compound & symmetry & case & theory & remark & result & observed \\
\hline
ordered Sn$_{0.75}$Si$_{0.25}$C & P$\bar{4}$3m & ε$_{biax}$ = +1.6% in the (001) plane, all other strains zero & LDA & - & ⟨d$_{NN}$⟩ 2.025 Å; minimum first-shell coordination distance d$_{min}$ of Sn 2.174 Å; longest Sn–neighbour distance in the first coordination sphere 2.176 Å & - \\
ordered Cd$_{0.25}$Zn$_{0.75}$O & Pm & - & PET-MAD-S 1.6 (machine-learned potential) & - & average volume per atom 12.8 Å³ per atom & - \\
TaTi$_{2}$NiSi$_{4}$ & Pm & - & PET-OMat-S (machine-learned potential) & without LO-TO splitting & highest Γ-point phonon frequency 455 1/cm & - \\
SbTaS$_{4}$ & P$\bar{6}$m2 & - & r2SCAN+rVV10 & - & mean density of states in a window of roughly ±0.2 eV centred on E$_{F}$ 0.602 states/eV per atom & - \\
Eu$_{12}$Rh$_{5}$Sb & Immm & - & PBE+U & - & magnetic moment 4.86 μB per atom & - \\
FeSe (ferrous selenide) & P6$_{3}$mc & - & rev-vdW-DF2 & doubtful & E − E(P4/nmm) 343.7 meV atom⁻¹ & - \\
awaruite (Ni$_{3}$Fe) & - & - & PBE & doubtful: it includes the strain energy of another functional's geometry & E − E(P2/m) -55.61 meV atom⁻¹ & - \\
Cu$_{4}$In$_{3}$AlO$_{8}$ & C2/m & -0.75% (001) biaxial strain & PBEsol & doubtful & hole effective mass m$_{h}$* harmonically averaged over directions 3.522 m_e & - \\
Ba$_{2}$TiSnO$_{6}$ & Fm$\bar{3}$m & - & MACE-MPA-0 (machine-learned potential) & - & average volume per atom 13.8 Å³ per atom & - \\
AuInO$_{2}$ & P3m1 & - & MACE-MPA-0 (machine-learned potential) & - & c$_{11}$ 99.64 GPa; c$_{12}$ 95.83 GPa; c$_{13}$ 27.58 GPa; c$_{33}$ 38.94 GPa; c$_{44}$ -1.02 GPa & - \\
MoVS$_{3}$Te & P3m1 & +2.4% (0001) biaxial strain & LDA & doubtful: the average over energy may be far from the value at the Fermi level itself, and can even change the other way & mean density of states in a window of roughly ±0.2 eV centred on E$_{F}$ 0.530 states/eV per atom; spin polarization near the Fermi level -27.25 % & - \\
ZrCrN2 & P4/mmm & +0.75% biaxial strain in the (001) plane & PBEsol & - & mean density of states in a window of roughly ±0.2 eV centred on E$_{F}$ 0.359 states/eV per atom; average Fermi velocity 5.702 10⁵ m/s; spin polarization near the Fermi level 19.16 %; largest atomic spin magnetic moment 2.566 μB; energy difference ΔE with respect to the unstrained lattice 1.882 meV atom⁻¹; average in-plane stress (σ$_{xx}$ + σ$_{yy}$)/2 (tensile > 0) 4.356 GPa & - \\
ordered Cd$_{0.8}$Hg$_{0.2}$Te & I$\bar{4}$ & +2% (001) biaxial strain & r2SCAN+rVV10 & - & energy difference ΔE with respect to the unstrained lattice 3.109 meV atom⁻¹; average in-plane stress (σ$_{xx}$ + σ$_{yy}$)/2 (tensile > 0) 0.707 GPa & - \\
Ge$_{2}$ZnO$_{3}$ & P4mm & - & LDA & - & average volume per atom 13.5 Å³ per atom & - \\
Cd$_{3}$In$_{2}$GeO$_{8}$ & Cm & - & MACE-MPA-0 (machine-learned potential) & - & lowest zone-center optical phonon frequency (negative if imaginary) -94.47 1/cm & - \\
ZrIr6Ge3Si3 & P-6m2 & - & r²SCAN & - & average volume per atom 15.3 Å³ per atom & - \\
ScInAlN3 & P3m1 & +1.5% uniaxial strain along [11-20] & HSE06 & - & computed direct gap E$_{g}$,dir 2.935 eV & - \\
AgAl & P$\bar{6}$m2 & - & PBE & - & average volume per atom 16.9 Å³ per atom & AgAl (R-3m): volume 17.18 Å³/atom (diffraction) \\
NiPtO4 & - & sheet, +4% biaxial strain in its plane & r²SCAN & - & electron affinity χ 6.96 eV & - \\
Hf$_{2}$ZrTiO$_{8}$ & Pmm2 & - & PBE & doubtful: the differences between the cells may be largely numerical noise or rounding & hole effective mass m$_{h}$* harmonically averaged over directions 1.227 m_e & - \\
ordered PtGe$_{0.5}$Si$_{0.5}$ & P2$_{1}$/m & - & PBEsol & - & average volume per atom 15.6 Å³ per atom & - \\
BePb$_{3}$S$_{3}$Se & R3m & - & PBE & - & computed direct gap E$_{g}$,dir 1.143 eV & - \\
LiICl$_{2}$ & R$\bar{3}$m & - & LDA & - & computed band gap E$_{g}$ 1.36 eV & - \\
LaScAl$_{2}$O$_{6}$ & I$\bar{4}$2m & - & SevenNet-l3i5+D3(BJ) (machine-learned potential) & - & lowest zone-center optical phonon frequency (negative if imaginary) -192.5 1/cm & - \\
Ba2HfTe6Zr & P-3m1 & - & PBE & - & average volume per atom 35.0 Å³ per atom & - \\
BaSrHfZrO$_{6}$ & P2/m & 4 GPa & PBE & - & electron effective mass 0.52 m_e & - \\
BaSnTi$_{2}$O$_{6}$ & Amm2 & - & PBE+U & - & hole effective mass m$_{h}$* harmonically averaged over directions 1.298 m_e & - \\
cinnabar-type mercury oxide & - & - & PBE+rVV10L & - & average volume per atom 17.1 Å³ per atom & HgO (Imm2): volume 16.13 Å³/atom (diffraction) \\
CuBF4 & Cmcm & on the lattice of NaBF4 & PBE & doubtful & average Cu-site bond length (8 nearest neighbors) 2.508 Å & - \\
Sb$_{3}$InO$_{4}$Se$_{2}$ & Amm2 & 8 GPa & PBEsol & - & average volume per atom 15.2 Å³ per atom & - \\
WZ indium monophosphide & - & - & PET-OMAD-S (machine-learned potential) & - & average volume per atom 25.4 Å³ per atom & InP (F-43m): volume 25.27 Å³/atom (diffraction) \\
Ta$_{2}$W$_{2}$Ge$_{3}$Si$_{5}$ & Pm & - & r²SCAN & - & unit-cell edge length a 4.663 Å; length of lattice vector b 4.642 Å; lattice parameter c 8.061 Å; theoretical density 10.35 g/cc; ⟨d$_{NN}$⟩ 2.661 Å; β (conventional cell) 90.19 degrees & - \\